DFT results

Q: What does r2SCAN meta-GGA give for RbMo3S3 (P63/m)?
A: The magnetic moment per atom is 0.00 μB per atom.

Q: What does r2SCAN meta-GGA give for ZrTa2Os2Ir (Imma)?
A: The theoretical VBM–CBM gap is 0.00 eV.

Task: estimate the r2SCAN meta-GGA result for FeTiSiO₅ (#15).
Answer: average volume per atom 11.3 Å³/atom

Q: What does PBEsol+DMFT at 600 K with a fixed double counting give for ThCr2Si2-type BaCo₂As₂ (#139) (double counting: fixed, kelvin: 600)?
A: The percentage of magnetic-ion-derived states at the poorer edge of the DMFT gap E_g, reported as 0 if E_g is zero or set by a wide band is 0.0 %.

Task: estimate the DFT (PBEsol) result for Er₂TiRe₂Si₃ (#63).
Answer: ΔE_f -0.57 eV atom⁻¹

Task: estimate the HSE06 hybrid DFT result for Cs₅CuBi₂ (#166).
Answer: theoretical VBM–CBM gap 0.95 eV

Task: estimate the DFT (PBE) result for Zn₂MnO₄ (#74).
Answer: maximum local moment m_max 2.43 μB, μ_0M_s 0.00 T and FM stabilisation energy against the most favourable competing order -13 meV per magnetic atom

As measured, Ag2CO3 (P21/m) has a volume of 12.57 Å³/atom (diffraction).
Task: estimate the r2SCAN meta-GGA result for silver carbonate (#6).
Answer: average volume per atom 13.0 Å³/atom

Task: estimate the r²SCAN+rVV10 result for Mn₃Cl₂ (#166).
Answer: magnetic moment per atom 1.00 μB per atom

Task: estimate the r2SCAN meta-GGA result for Mn(IO₃)F (#62).
Answer: ρ 4.43 g/cm³, energy relative to competing phases 158 meV per atom and cohesive energy per atom 3.56 eV atom⁻¹

Task: estimate the r²SCAN+U result for NaLaFeO₄ (#129) (remark: the magnetic order is undecided).
Answer: maximum local moment m_max 3.23 μB, μ_0M_s 0.52 T, spin polarization ratio at the Fermi energy (absolute value) 100 % and FM stabilisation energy against the most favourable competing order 2.1 meV per magnetic atom

Task: estimate the HSEsol result for Cs₂LiNbS₄ (#2).
Answer: theoretical lowest direct bandgap 3.50 eV, ρ 3.39 g/cm³ and energy relative to competing phases 5 meV per atom